At the r2SCAN level, platinum-site aluminum in Sr₃CoPtO₆ (R3̄c, rhombohedral) (1 in 4) (remark: doubtful: the run may have ended in a false, metastable or unconverged electronic or spin state) shows a computed widest DOS gap near the Fermi level EF of 1.728 eV and a computed occupied-unoccupied gap of 0.000 eV.
At the r2SCAN level, aluminum-site selenium in ZnAl₂O₄ spinel (Fd3̄m, cubic) (1 in 16) shows a computed widest DOS gap near the Fermi level EF of 2.711 eV and a computed occupied-unoccupied gap of 0.000 eV.
At the TASK level, In substituting for Ga in GaAl2As2Sb (Imm2) (1 in 9) shows a computed widest DOS gap near the Fermi level EF of 1.837 eV and a computed occupied-unoccupied gap of 1.837 eV.
At the r2SCAN level, tellurium-site phosphorus in AgHg₂GaTe₄ (I4̄2m, tetragonal) (1 in 16) shows a computed widest DOS gap near the Fermi level EF of 0.209 eV and a computed occupied-unoccupied gap of 0.000 eV.
According to HSE06, PtNi₃O₆ (R3, rhombohedral) has a computed widest DOS gap near the Fermi level EF of 1.470 eV, a computed occupied-unoccupied gap of 1.470 eV and a largest on-site spin moment of 1.721 Bohr magnetons.
According to RS-DDH+SOC, ordered Ga₀.₂₅Al₀.₇₅N (P2₁, monoclinic) has a computed widest DOS gap near the Fermi level EF of 5.489 eV and a computed occupied-unoccupied gap of 5.489 eV. In experiments on Ga0.25Al0.75N (alloy, wurtzite, P63mc), the band gap is 5.25 eV (film, 300 K, deep-UV photoluminescence).
At the N12-SX level, an ultrathin sheet of ScPS₄ shows a computed widest DOS gap near the Fermi level EF of 3.122 eV and a computed occupied-unoccupied gap of 3.122 eV.
At the HSE06 level, Al7PSb6 (I-4m2) shows a computed widest DOS gap near the Fermi level EF of 1.427 eV and a computed occupied-unoccupied gap of 1.427 eV.
At the GW (G0W0 from HSE06) level, lithium-site mercury in RbLiCrO₄ (P6₃, hexagonal) (1 in 6) (remark: doubtful) shows a computed widest DOS gap near the Fermi level EF of 2.626 eV.
According to LC-ωPBE, tellurium-site chlorine (next to 3 Na, 1 Sr and 2 Th) in Na₂SrThTe₄ (P2/m, monoclinic) (1 in 16) (remark: doubtful) has a computed widest DOS gap near the Fermi level EF of 4.652 eV.
According to HSE06, potassium-site strontium in K₂B₂ZrO₆ (R3̄m, rhombohedral) (1 in 8) has a computed widest DOS gap near the Fermi level EF of 4.783 eV, a computed occupied-unoccupied gap of 0.356 eV, a total spin moment per cell of 1 Bohr magnetons and a largest on-site spin moment of 0.631 Bohr magnetons.
At the HSE06 level, calcium-site sodium in CaLa₂HfO₆ (P2₁/c, monoclinic) (1 in 4) shows a computed widest DOS gap near the Fermi level EF of 5.860 eV, a computed occupied-unoccupied gap of 0.346 eV, a total spin moment per cell of 1 Bohr magnetons and a largest on-site spin moment of 0.262 Bohr magnetons.
At the WC level, CaF2 (Fm-3m) shows a computed widest DOS gap near the Fermi level EF of 7.316 eV and a computed occupied-unoccupied gap of 7.316 eV. In the lab, CaF2 (Fm-3m) shows a band gap of 12.0 eV (fluorite).
At the HISS level, the neutral hydrogen vacancy in a sheet of H₂Cd₂O₃ (28-atom cell) (remark: doubtful) shows a computed widest DOS gap near the Fermi level EF of 2.067 eV.
According to MS-PBEl, the neutral sulfur vacancy (site 2 of 7) in ordered Mg₀.₅Zn₀.₅S₀.₈₇₅Se₀.₁₂₅ (Pm, monoclinic) (32-atom cell) has a computed widest DOS gap near the Fermi level EF of 1.497 eV and a computed occupied-unoccupied gap of 1.497 eV.
At the r²SCANh level, K₃ScCl₆ (R3̄, rhombohedral) shows a computed widest DOS gap near the Fermi level EF of 5.579 eV and a computed occupied-unoccupied gap of 5.579 eV.
According to HSE06, silicon-site chromium in Ba₃SiO₅ (I4/mcm, tetragonal) (1 in 4) has a computed widest DOS gap near the Fermi level EF of 3.583 eV, a computed occupied-unoccupied gap of 3.583 eV, a total spin moment per cell of 2 Bohr magnetons and a largest on-site spin moment of 1.822 Bohr magnetons.
At the HSE12 level, nickel-site bismuth in La₃NiAlS₇ (P6₃, hexagonal) (1 in 4) (remark: not the ground state; doubtful) shows a computed widest DOS gap near the Fermi level EF of 2.197 eV.
At the HSE06 level, silicon-site lead (site 5 of 5) in 15R-SiC (1 in 35) shows a computed widest DOS gap near the Fermi level EF of 2.938 eV and a computed occupied-unoccupied gap of 2.938 eV. Experiment gives undoped SiC (15R, R3m) a band gap of 3.0 eV (indirect).
According to TPSS, wolframite-type MgMoO₄ (P2/c, monoclinic) has a computed widest DOS gap near the Fermi level EF of 2.603 eV and a computed occupied-unoccupied gap of 2.603 eV. In experiments on MgMoO4 (C2/m), the band gap is 4.97 eV (single crystal, optical absorption edge).
At the GW (G0W0 from r²SCAN) level, In₃TeSeS (P3m1, trigonal) shows a computed widest DOS gap near the Fermi level EF of 1.143 eV and a computed occupied-unoccupied gap of 1.143 eV.
At the HSE06+D3(BJ) level, selenium-site iodine (next to 2 Al and 1 As) in AlAsSe₃ (C2/m, monoclinic) (1 in 18) shows a computed widest DOS gap near the Fermi level EF of 1.284 eV and a computed occupied-unoccupied gap of 0.000 eV.
At the PBEsol level, an ultrathin sheet of TeAsCl shows a computed widest DOS gap near the Fermi level EF of 1.742 eV and a computed occupied-unoccupied gap of 1.742 eV.
At the r²SCAN+D3(BJ) level, bromine-site chlorine in NbBr₂I₂ (Immm, orthorhombic) (1 in 12) shows a computed widest DOS gap near the Fermi level EF of 1.068 eV and a computed occupied-unoccupied gap of 1.068 eV.
At the r²SCAN+D3(BJ)-ATM level, Cd substituting for Zn (site 2 of 2) in HgZnTe2 (P2) (1 in 6) shows a computed widest DOS gap near the Fermi level EF of 0.537 eV and a computed occupied-unoccupied gap of 0.537 eV.
According to HLE17, Rb₂KNbO₄ (I4̄2m, tetragonal) has a computed widest DOS gap near the Fermi level EF of 4.886 eV and a computed occupied-unoccupied gap of 4.886 eV.
According to r2SCAN, molybdenum-site silver (site 2 of 2) in Zn₃Mo₂O₉ (P2₁/m, monoclinic) (1 in 4) has a computed widest DOS gap near the Fermi level EF of 2.615 eV and a computed occupied-unoccupied gap of 0.105 eV.
According to HSE06, BaTa2O6 (P4/mmm) has a computed widest DOS gap near the Fermi level EF of 3.655 eV and a computed occupied-unoccupied gap of 3.655 eV. In the lab, BaTa2O6 (orthorhombic) shows a band gap of 4.1 eV.
According to r2SCAN, silicon-site lead in chalcopyrite-type ZnSiP₂ (25% Pb) has a computed widest DOS gap near the Fermi level EF of 0.923 eV and a computed occupied-unoccupied gap of 0.923 eV. In the lab, undoped ZnSiP2 (chalcopyrite, I-42d) shows a band gap of 2.1 eV.
At the r²SCANh level, a neutral O vacancy (next to 3 Cr and 1 Mn) in Mn2Cr3FeO8 (R-3m) (28-atom cell) (remark: doubtful) shows a computed widest DOS gap near the Fermi level EF of 1.231 eV.
According to r²SCAN+D4, N substituting for S (next to 1 Cd and 3 Mg) in Mg2Cd3S3Se2 (Cm) (1 in 9) (remark: doubtful: the moment doesn't fit the electron count, so bands are partly filled on this k-mesh) has a computed widest DOS gap near the Fermi level EF of 1.698 eV and a computed occupied-unoccupied gap of 0.000 eV.
According to HSE06, vanadium-site tin in BaV₂P₄O₁₄ (P1̄, triclinic) (1 in 4) (remark: doubtful) has a computed widest DOS gap near the Fermi level EF of 2.225 eV.